Simulation summary

Q: What does DFT-r2SCAN give for MnNb2O6 (manganese(II) niobate) in P42/mnm, #136?
A: The largest local magnetic moment (spin contribution) is 4.246 μ_B.

Q: What does DFT-r2SCAN give for PtTbSb in F-43m, #216?
A: The largest local magnetic moment (spin contribution) is 5.870 μ_B.

Q: What does MVS give for USSe in Pnma (+1% uniaxial strain along [100]) (remark: doubtful: the cells may be in different spin or electronic states, so their differences needn't come from the stated change)?
A: The largest local magnetic moment (spin contribution) is 2.047 μ_B.

Q: What does DFT-r2SCAN give for CsVCl3 (cesium trichlorovanadate(II)) in P63/mmc, #194 (biaxially strained by +1.5% in the (0001) plane, cell otherwise fixed) (remark: doubtful: the run may have ended in a false, metastable or unconverged electronic or spin state)?
A: The largest local magnetic moment (spin contribution) is 2.004 μ_B, the strain energy is 1.056 meV per atom and the mean in-plane stress σ_∥ (positive = tensile) is 0.574 GPa.
As measured, unstrained CsVCl3 (P63/mmc) has an ordered moment of 1.97 μB (for V, neutron diffraction).

Q: What does BLYP+D3(BJ) give for CuSiO3 (copper(II) metasilicate) in R3c, #161?
A: The largest local magnetic moment (spin contribution) is 0.573 μ_B.

Task: estimate the DFT-HSE06 result for CuUCsSe3 in Cmcm, #63 (biaxially strained by +1.5% in the (100) plane, cell otherwise fixed).
Answer: largest local magnetic moment (spin contribution) 1.953 μ_B

Task: estimate the DFT-r2SCAN result for γ-manganese monosulfide in P63mc, #186 (remark: not the ground state).
Answer: largest local magnetic moment (spin contribution) 4.378 μ_B
As measured, it has an ordered moment of 5 μB (wurtzite, for Mn).

Q: What does DFT-r2SCAN give for Ni2NpSi2 in I4/mmm, #139 (biaxially strained by +2.25% in the (110) plane, cell otherwise fixed) (remark: doubtful: the result may have an error that comes from the set-up or the analysis)?
A: The largest local magnetic moment (spin contribution) is 3.542 μ_B.